Simulation summary

rock-salt hafnium nitride (No. 225), (001) in-plane biaxial strain of +1% by DFT-LDA => volume 11.3 Å³/atom; vs expt.: unstrained HfN (Fm-3m): volume 11.53 Å³/atom (diffraction)
2H-Si0.5Ge0.5, (11-20) in-plane biaxial strain of +2.4% by DFT-LDA => volume 21.6 Å³/atom
NiS (P42/mmc) by PET-OMat-S (machine-learned potential) => volume 15.8 Å³/atom; vs expt.: NiS (R3m): volume 14.02 Å³/atom (diffraction)
AuSi2Sb2 (No. 15) by GGA-PBEsol => volume 22.4 Å³/atom
SrMg2CO (No. 156), (10-10) in-plane biaxial strain of -0.8% by GGA-PBEsol => volume 15.3 Å³/atom
InGa2PAs2 (P3m1) by r2SCAN meta-GGA => volume 23.7 Å³/atom
ordered In0.25Ga0.5Al0.25Sb (No. 8) by PET-OMat-S (machine-learned potential) => volume 31.7 Å³/atom
Mg5S2Se3 (I-4m2) by GGA-PBE => volume 25.3 Å³/atom
Fe3Co2 (No. 69), (100) in-plane biaxial strain of -1% by MACE-MPA-0 (machine-learned potential) => volume 11.6 Å³/atom
CoPd2Ni (No. 123), (110) in-plane biaxial strain of +3% by EAM (force field) => volume 13.6 Å³/atom
rhombohedral bismuth by GGA-PBEsol => volume 34.4 Å³/atom; vs expt.: volume 35.38 Å³/atom (diffraction)
TaTi4C5 (R-3m), -1.5% uniaxial strain along [0001] by PET-MAD-S 1.6 (machine-learned potential) => volume 10.3 Å³/atom